Computed values

Compound & Case & Theory & Volume per atom [Å³/atom] & observed \\
\hline
alpha-gallium nitride & at 3 GPa & Tersoff (force field) & 11.2 & GaN (P63mc) at ambient pressure: volume = 11.52 Å³/atom (diffraction) \\